α-Bi2O5Se [Aem2, #39] | r²SCAN+D3 | formation energy: -1.24 eV per atom; vs lab value: formation enthalpy -884.5 kJ/mol (298.15 K, determinations scatter widely, none recommended, decomposition vapour pressure)
Mg48Si34O85(OH)62 [Pm] | BLYP | lattice constant a: 7.501 Å | lattice constant b: 9.388 Å | lattice constant c: 44.162 Å | cell angle β: 91.24 degrees
cubic yttrium(III) oxide [Ia-3, #206] | PBE0 | formation energy: -3.74 eV per atom; vs lab value: formation enthalpy -3.949 eV/atom (cubic, 298 K)
α-germanium(II) selenide | vdW-DF2 | volume: 29.0 Å³ per atom; vs lab value: volume 22.57 Å³/atom (diffraction)
MAX-phase AlTi2N | PBE0 | volume: 12.8 Å³ per atom
rock-salt BaTe [Fm-3m] | PBE0 | lattice constant a: 7.046 Å; vs lab value: a = 6.99 Å (rock-salt, 298 K)
half-Heusler titanium cobalt antimonide | HSE06+D3 | elastic constant C33: 341 GPa | elastic constant C44: 86.7 GPa | elastic constant C66: 86.7 GPa
ε-tellurium(IV) iodide | r²SCAN+D4 | formation energy: -0.13 eV per atom; vs lab value: TeI4 (phase not stated): formation enthalpy -42 kJ/mol (298 K, e.m.f. of galvanic cells)